DFT results

Within r²SCAN+rVV10, orthorhombic Y3GaO6 (110) covered by monoclinic ScAl3N4 (010) [wurtzite (11-20)] is found to have a work of separation W_sep of 1.84 J/m^2, a minimum interfacial distance of 1.79 Å and an interfacial dipole shift of 0.448 eV.
Within r²SCAN+rVV10, orthorhombic BaAu2P4 (011) covered by rock-salt ThP (100) is found to have a minimum interfacial distance of 2.48 Å and an interfacial dipole shift of -1.67 eV.
hexagonal MoSe2 (0001) covered by cubic Ni3Ge (111) was studied in r²SCAN+rVV10, where its minimum interfacial distance equals 2.43 Å and its interfacial dipole shift equals 0.456 eV.
Within r²SCAN+rVV10, tetragonal NbAs (101) covered by tetragonal Hf3Ge2 (111) is found to have a work of separation W_sep of 3.48 J/m^2, a minimum interfacial distance of 2.51 Å and a contact potential Vc of -0.518 eV.
Within r²SCAN+rVV10, orthorhombic InPO4 (112) covered by bcc Nb (110) (remark: this method failed a lab check: work of separation) is found to have a work of separation W_sep of 2.34 J/m^2.
Pnma SrCO3(101) on Pnna GeAsSe(001) was studied in r²SCAN+rVV10 with HSE06 band edges, where its valence band offset (SrCO3 relative to GeAsSe) equals -0.928 eV and its conduction band offset (SrCO3 relative to GeAsSe) equals 3.20 eV.
Within DFT-r2SCAN, Ti3O in P312 is found to have an average volume per atom of 14 Å^3/atom. In experiments on Ti3O (P-31c), the volume is 13.72 Å³/atom (diffraction).
Within r²SCAN+rVV10, half-Heusler LiZnP (110) covered by cubic SrTiO3 (110) is found to have a work of separation W_sep of 1.29 J/m^2, a minimum interfacial distance of 1.90 Å and an interfacial dipole shift of -0.527 eV.
an Ir/Ge (001) stack was studied in DFT-r2SCAN, where its interfacial energy equals 0.181 J/m^2.
the tetragonal HfO2 (001)/cubic C (100) heterointerface was studied in r²SCAN+rVV10 with HSE06 band edges, where its valence band offset (HfO2 relative to C) equals -3.77 eV and its conduction band offset (HfO2 relative to C) equals -2.77 eV. In experiments on the interface of C with HfO2, the valence band offset is 2.6 eV (C's edge is the higher, 120 C ALD film on H-terminated diamond) and the conduction band offset is 2.7 eV (in size, 120 C ALD film on H-terminated diamond).
Im-3m Fe(100) on Fm-3m CrN(100) was studied in r²SCAN+rVV10, where its minimum interfacial distance equals 1.93 Å and its interfacial dipole shift equals 0.168 eV.
Within r²SCAN+rVV10, orthorhombic Ta3N5 (110) covered by rhombohedral NiS (10-11) is found to have a minimum interfacial distance of 1.70 Å and an interfacial dipole shift of 0.984 eV.
Within r²SCAN+rVV10 with HSE06 band edges, the orthorhombic SrBi2Ta2O9 (100)/monoclinic HfSe3 (001) heterointerface, lattice match 2 is found to have a valence band offset (SrBi2Ta2O9 relative to HfSe3) of -2.38 eV and a conduction band offset (SrBi2Ta2O9 relative to HfSe3) of 0.529 eV.
Pm-3m YZn(110) on Pm-3m BaNbO3(110) was studied in r²SCAN+rVV10, where its work of separation W_sep equals 1.74 J/m^2, its minimum interfacial distance equals 2.11 Å and its contact potential Vc equals 0.696 eV.
Within DFT-r2SCAN, RuLaSi in P4/nmm is found to have a magnetization M of 0.0 Bohr magnetons per atom.
Within an estimate of the branch point (r²SCAN), rock salt MgSe in Fm-3m is found to have an EBP − E_VBM of 1.65 eV.
the cubic CaO (100)/orthorhombic perovskite NaMgF3 (101) heterointerface was studied in r²SCAN+rVV10 with HSE06 band edges, where its valence band offset (CaO relative to NaMgF3) equals 3.52 eV and its conduction band offset (CaO relative to NaMgF3) equals -0.777 eV.
Ni (111)/SnO2-terminated BaSnO3 (001) was studied in r²SCAN+rVV10, where its metal–substrate distance equals 2.04 Å.
P-3m1 AgScSe2(10-12) on R-3m RbTbS2(10-14), fit 2 was studied in r²SCAN+rVV10 with HSE06 band edges (remark: 4f levels left out), where its valence band offset (AgScSe2 relative to RbTbS2) equals 0.960 eV and its conduction band offset (AgScSe2 relative to RbTbS2) equals -0.815 eV.
Pb (111)/Ca-terminated CaZrO3 (010) was studied in r²SCAN+rVV10 with HSE06 band edges, where its electron Schottky barrier equals 2.35 eV.
a fcc Pt (100)/monoclinic Ag2ZnSiO4 (010) stack was studied in r²SCAN+rVV10 with HSE06 band edges (remark: this method failed a lab check: a barrier's change between two metals on one substrate), where its electron Schottky barrier equals 0.736 eV and its hole Schottky barrier equals 1.44 eV.
orthorhombic GeS (001) covered by TiSi2 (010) [Cmcm] was studied in r²SCAN+rVV10, where its minimum interfacial distance equals 2.48 Å and its interfacial dipole shift equals -0.558 eV.
fcc Au (111) covered by tetragonal Nb5Si3 (110) was studied in r²SCAN+rVV10, where its work of separation W_sep equals 3.38 J/m^2, its minimum interfacial distance equals 2.46 Å and its contact potential Vc equals -1.23 eV.
Within r²SCAN+rVV10, tetragonal Ca4As2O (001) covered by rock-salt NaI (100) is found to have a work of separation W_sep of 0.719 J/m^2, a minimum interfacial distance of 3.06 Å and an interfacial dipole shift of 0.361 eV.